Simulation summary

rVV10 gives FeAl2O4 [Fd-3m] a lattice parameter along the a axis of 8.232 Å. When it is measured, a = 8.136 Å (spinel).
revPBE predicts that cubic EuB6 (europium hexaboride) [Pm-3m] has a lattice parameter along the a axis of 4.180 Å. Measurements on it find a = 4.178 Å (CaB6 type, varies with boron content).
r2SCAN0 gives H4B2O4 [P21/c] a lattice parameter along the a axis of 7.496 Å, a cell length b of 7.635 Å, a length of lattice vector c of 7.068 Å and a β of 116.84 deg.
r2SCAN gives zinc-blende beryllium sulfide [F-43m] a lattice parameter along the a axis of 4.872 Å. Experimentally, it has a = 4.85 Å (zincblende, 298 K).
B3LYP gives half-Heusler HfPdSn a lattice parameter along the a axis of 6.395 Å. As measured, HfPdSn (F-43m) has a = 6.299 Å (diffraction).
rVV10 gives full-Heusler Co2TiSi a lattice parameter along the a axis of 5.770 Å. In the lab, it shows a = 5.743 Å.
LAK predicts that nantokite (copper(I) chloride) has a lattice parameter along the a axis of 5.474 Å. As measured, it has a = 5.41 Å (zincblende (B3), 298 K).
r2SCAN+D3 gives BaSm2Ti4O12 [Pm] a lattice parameter along the a axis of 12.154 Å, a cell length b of 7.599 Å, a length of lattice vector c of 22.363 Å and a β of 90.37 deg.
revPBE predicts that AlB2-type holmium diboride has a lattice parameter along the a axis of 3.298 Å and a length of lattice vector c of 3.851 Å. In the lab, it shows a = 3.281, c = 3.813 Å (AlB2 type, polycrystal, X-ray diffraction).
r2SCAN0 gives orthorhombic OsB2 [Pmmn] a lattice parameter along the a axis of 2.849 Å, a cell length b of 4.662 Å and a length of lattice vector c of 4.062 Å. In the lab, OsB2 (Pmmn) shows a = 4.685, b = 2.873, c = 4.077 Å (orthorhombic, powder XRD, on the paper's own axes).
PBEsol gives skutterudite iridium triantimonide a lattice parameter along the a axis of 9.278 Å. Experimentally, it has a = 9.25 Å (skutterudite).
vdW-DF-cx gives rhombohedral NaBO2 (sodium metaborate) [R-3c] a lattice parameter along the a axis of 11.989 Å and a length of lattice vector c of 6.374 Å. When it is measured, a = 11.925, c = 6.439 Å (X-ray diffraction).
rVV10 predicts that Th3P4-type Nd3Te4 has a lattice parameter along the a axis of 9.648 Å. Experiment gives Nd3Te4 (I-43d) a = 9.43 Å (diffraction).
revTPSS predicts that rock-salt thorium monocarbide has a lattice parameter along the a axis of 5.333 Å. Experiment gives it a = 5.34 Å (fcc).
B3LYP gives beta-barium orthotitanate a lattice parameter along the a axis of 6.251 Å, a cell length b of 7.756 Å, a length of lattice vector c of 12.014 Å and a β of 117.49 deg.
vdW-DF2 gives wurtz-stannite Li2CdGeS4 a lattice parameter along the a axis of 8.010 Å, a cell length b of 6.934 Å and a length of lattice vector c of 6.563 Å. Experimentally, it has a = 7.737, b = 6.85, c = 6.369 Å (296 K, diffraction, on the paper's own axes).
optB86b-vdW predicts that C15 LaRh2 [Fd-3m] has a lattice parameter along the a axis of 7.634 Å. In the lab, it shows a = 7.64 Å (C15 Cu2Mg type).
vdW-DF2 gives orthorhombic Pd3Si [Pnma] a lattice parameter along the a axis of 6.040 Å, a cell length b of 7.829 Å and a length of lattice vector c of 5.533 Å. As measured, Pd3Si (Pnma) has a = 5.735, b = 7.555, c = 5.26 Å (diffraction, on the paper's own axes).
optB88-vdW gives orthorhombic IrSe2 (iridium diselenide) [Pnma] a lattice parameter along the a axis of 21.302 Å, a cell length b of 3.800 Å and a length of lattice vector c of 6.032 Å. Measurements on it find a = 20.94, b = 3.74, c = 5.93 Å (diffraction, on the paper's own axes).
HSEsol predicts that rhombohedral MnPSe3 (manganese phosphorus triselenide) [R-3] has a lattice parameter along the a axis of 6.328 Å and a length of lattice vector c of 20.696 Å. Experimentally, it has a = 6.38 Å.
r2SCAN0 gives α-scandium a lattice parameter along the a axis of 3.290 Å and a length of lattice vector c of 5.355 Å. When it is measured, a = 3.31 Å (hexagonal).
HSE06 gives NaB3O5 [P21/c] a lattice parameter along the a axis of 9.105 Å, a cell length b of 11.045 Å, a length of lattice vector c of 12.102 Å and a β of 90.99 deg.
r2SCAN predicts that tetragonal Zn3P2S8 [P-4n2] has a lattice parameter along the a axis of 7.833 Å and a length of lattice vector c of 9.096 Å. In the lab, it shows a = 7.823, c = 9.053 Å (diffraction).
revTPSS gives antifluorite potassium telluride a lattice parameter along the a axis of 8.234 Å. Experiment gives K2Te (Fm-3m) a = 8.168 Å (antifluorite).